Simulation summary

When a neutral neon interstitial (Neᵢ) in Ir-Zn-In compound IrZnIn₂ in P6₃/mmc, No. 194 (32-atom cell, from the pure elements) is calculated with DFT (PBEsol), the formation energy is 2.44 eV. When a neutral niobium-on-zinc antisite (Nb_Zn) in Nb-Rh-Zn compound NbRh₂Zn in I4/mmm, No. 139 (32-atom cell, from the pure elements) is calculated with PET-MAD-S 1.6 (machine-learned potential) (remark: doubtful: it relaxed to a cell whose proportions differ from the given one's by over 8%), the formation energy is 1.79 eV. When the (10-10) surface of Y-Cu-In compound YCuIn in P-62m, No. 189 (19.3 Å film) is calculated with HISS (remark: doubtful: it includes the strain energy of another functional's geometry), the surface energy is 1.47 J/m². We ran HSE06 hybrid DFT on MgZrAg in P4/nmm (remark: doubtful: it includes the strain energy of another functional's geometry) and found that its formation energy is -0.15 eV per atom. We ran vdW-DF-cx on a phosphorus substitutional on tellurium (P_Te) (site 5 of 5) in lanthanum telluride La₂Te₅ in P2₁/m, No. 11 (1 in 20) (remark: doubtful: it includes the strain energy of another functional's geometry) and found that its substitution energy is 1.16 eV. When Heusler MnRh₂Al(110) surface (6.3 Å film) is calculated with HISS, the density of states within about 0.2 eV of the Fermi level is 0.294 states/eV per atom and the largest spin moment on one atom is 4.452 μB. We ran r2SCAN+SOC on a lanthanum substitutional on yttrium (La_Y) in Mg₃Y₃CuZnAl in P-6, No. 174 (1 in 9) (remark: doubtful: it includes the strain energy of another functional's geometry) and found that its substitution energy is 0.32 eV. We ran PBEsol+DMFT on Fe2Ni3 in C2/m and found that its largest lasting moment of a d shell in the paramagnet is 2.247 μB and its largest instantaneous moment of a d shell is 2.591 μB. When hexagonal HoH₃O₃ is calculated with TASK, the largest spin moment on one atom is 3.886 μB. When the (11-20) surface of Ti-Co-Al compound TiCoAl₂ in R3m, No. 160 (8.5 Å film) is calculated with r2SCAN meta-GGA, the surface energy is 1.38 J/m². We ran HSE06 hybrid DFT on the (010) surface of BaAgBiSe3 in P21/m (4.3 Å film) and found that its mean distance to the nearest neighbour is 2.724 Å, its distance between the film's outermost nuclei is 2.687 Å and its shortest distance between two atoms is 2.635 Å. When the Pd-Zn-In compound Pd₂ZnIn in Fm-3m, No. 225 is calculated with vdW-DF-C09, the density of states within about 0.4 eV of the Fermi level is 0.344 states/eV per atom. We ran r2SCAN meta-GGA on the Sr-Ir-Ag-Ga compound Sr₂Ir₃AgGa₄ in C222, No. 21 and found that its density of states within about 0.4 eV of the Fermi level is 0.443 states/eV per atom. We ran r2SCAN+D3(BJ) on a neutral chlorine-on-selenium antisite (Cl_Se) in AsSeCl in C2/m, No. 12 (36-atom cell, from the pure elements) (remark: doubtful: it includes the strain energy of another functional's geometry) and found that its formation energy is 0.17 eV. We ran HSE06 hybrid DFT on Cu₂ZnSiS₃Te(010) surface in Cm, No. 8 (3.8 Å film) and found that its electron affinity is 3.35 eV. We ran PET-OMat-S (machine-learned potential) on the (010) surface of scandium hafnium zirconium nitride Sc₃Hf₂ZrN₆ in C2/m, No. 12 (9.5 Å film) and found that its surface energy is 2.64 J/m². When a gallium substitutional on mercury (Ga_Hg) in In₄HgSeTe₂ in P2/m, No. 10 (1 in 4) is calculated with PET-OMat-S (machine-learned potential), the substitution energy is 0.31 eV. When a neutral vacant bromine site (Va_Br) in PdSe₆Br₂ in P-1, No. 2 (27-atom cell, from the pure elements) is calculated with rVV10, the formation energy is 2.31 eV. We ran TM on the (101) surface of Pd2AgCu3 in P4/mmm (8.5 Å film) and found that its density of states within about 0.2 eV of the Fermi level is 0.361 states/eV per atom. When a neutral vacant chlorine site (Va_Cl) in K₂PdF₃Cl in Amm2, No. 38 (28-atom cell) is calculated with DD-r2SCANH (remark: doubtful), the computed widest gap near the Fermi level is 5.275 eV. When a neutral sulfur-on-platinum antisite (S_Pt) (site 2 of 2) in hafnium tin platinum sulfide HfSn₂Pt₂S₁₀ in P3m1, No. 156 (45-atom cell) is calculated with DD-r2SCANH, the computed widest gap near the Fermi level is 0.934 eV and the computed gap between filled and empty levels is 0.934 eV. When the (110) surface of Yb-Ga compound YbGa in Pm-3m, No. 221 (7.5 Å film) is calculated with DFT (PBEsol), the surface energy is 0.92 J/m². We ran r2SCAN meta-GGA on a lead substitutional on silicon (Pb_Si) (9-fold site) in scandium rhodium silicide ScRh₃Si₇ in R-3c, No. 167 (1 in 28) and found that its substitution energy is 2.57 eV. When an antimony substitutional on hafnium (Sb_Hf) in 1T-HfSe₂ (1 in 9) is calculated with DFT-LDA, the computed widest gap near the Fermi level is 0.593 eV and the computed gap between filled and empty levels is 0.000 eV. Experiment gives undoped HfSe2 (P-3m1) a band gap of 1.1 eV. We ran LAK on zinc-blende BePo(110) surface (6.2 Å film) and found that its electron affinity is 3.63 eV. We ran r2SCAN meta-GGA on a lanthanum substitutional on strontium (La_Sr) in barium strontium oxide BaSr₂O in Fd-3m, No. 227 (1 in 16) (remark: doubtful: the cells may be in different spin or electronic states, so their differences needn't come from the stated change) and found that its substitution energy is -1.25 eV. When a gallium substitutional on aluminum (Ga_Al) (8-fold site) in Ti-Ir-Rh-Al compound TiIr₂RhAl₄ in R-3m, No. 166 (1 in 16) is calculated with r2SCAN+D3(BJ) (remark: not the ground state), the density of states within about 0.4 eV of the Fermi level is 0.442 states/eV per atom, the spin polarisation near the Fermi level is 57.15 %, the net spin moment of the cell is 7.155 μB and the largest spin moment on one atom is 1.170 μB. We ran AM05 on ordered Mg₀.₇₅Zn₀.₂₅Se in I-42m, No. 121 and found that its mean electron effective mass is 0.17 electron masses. We ran rMS-RPBEl on the (0001) surface of Ni-Au-In compound Ni₃Au₂In₂ in R-3m, No. 166 (6.7 Å film) and found that its work function is 4.47 eV. When the barium magnesium platinum germanide BaMgPtGe₂ in I-4m2, No. 119 is calculated with r2SCAN meta-GGA, the lattice constant a is 4.437 Å, the lattice constant c is 11.26 Å, the density is 7.522 g/cm³, the mean distance to the nearest neighbour is 2.801 Å and the shortest distance between two atoms is 2.645 Å. We ran SevenNet-l3i5 (machine-learned potential) on La₂FeMoCu₂Al₁₀ in C2, No. 5 and found that its volume is 18.2 Å³ per atom. We ran HLE16 on an atomically thin sheet of AlPS₄ in C2/m, No. 12 (1 layer) and found that its mean electron effective mass is 0.55 electron masses.